DFT results

## monoclinic Li₂LaYTe₄ (No. 10)
r2SCAN results
remark: without LO-TO splitting
highest optical phonon frequency at Γ: 217 cm^-1

## orthorhombic Cu₂CdPbS₂Se₂ (No. 42)
PBEsol results
remark: without LO-TO splitting
highest optical phonon frequency at Γ: 286 cm^-1

## β-Sn (No. 141), -3.6% uniaxial strain along [100]
HSE06 results
remark: without LO-TO splitting
highest optical phonon frequency at Γ: 130 cm^-1
lab value: unstrained Sn (beta-Sn, body-centred tetragonal, I41/amd): highest zone-centre phonon = 125.1 cm⁻¹ (300 K, Raman scattering)

## NaTi2BiO6 (R3)
r2SCAN results
remark: without LO-TO splitting
highest optical phonon frequency at Γ: 817 cm^-1